First-principles data

When Li8GeO6 (space group P63cm) (+3% uniaxial deformation along [1-100]) is calculated with r²SCAN, the mean atomic volume is 9.4 Å³/atom. When unstrained Li8GeO6 (P63cm) is measured, the volume is 9.37 Å³/atom (diffraction).
We ran WC on Cd2ZnS2Se (space group I-4m2) (+0.5% biaxial strain in the (001) plane) and found that its E_strained − E_unstrained is 0.191 meV atom⁻¹ and its avg. in-plane stress (+ = tension) is 0.279 GPa.